Simulation summary

Compound & Symmetry & Case & Method & Remark & Result & measured \\
\hline
tetragonal perovskite SnTiO$_3$ & - & - & DFT-HSE06 & - & computed band gap 2.13 eV & SnTiO3 (R-3): band gap = 1.82 eV (powder, diffuse reflectance) \\
Ni2AuSn2 & P3m1 & at 3 GPa & DFT-PBEsol & - & V/N 16.3 Å³/atom & - \\
MgLaCu2 & Fm-3m & - & HSE12s & without LO-TO splitting & maximum zone-center phonon frequency (no LO-TO splitting) 192 1/cm & - \\
YAgO2 & C2/m & - & SCAN+rVV10 & - & formation energy from the elements -2.58 eV/atom & - \\
La$_2$MnCoSi$_6$ (lanthanum manganese cobalt silicide) & No. 38 & -1.5% (001) biaxial strain & DFT-HSE06 & - & computed band gap 0.00 eV & - \\
La$_2$AuSi (lanthanum gold silicide) & No. 38 & - & DFT-HSE06 & - & computed band gap 0.00 eV & - \\
Bi-Pd-Rh compound Bi$_4$PdRh & No. 10 & - & DFT-r2SCAN & - & crystal density 11.60 g/cm3; mean nearest-neighbour (NN) spacing 2.924 angstrom; mean nearest-neighbour (NN) distance of palladium for a coordination number of 8 2.927 angstrom; mean nearest-neighbour (NN) distance of rhodium for a coordination number of 8 2.927 angstrom & - \\
InGaS$_3$ (indium gallium sulfide) & No. 36 & - & rVV10 & - & V/N 23.1 Å³/atom & - \\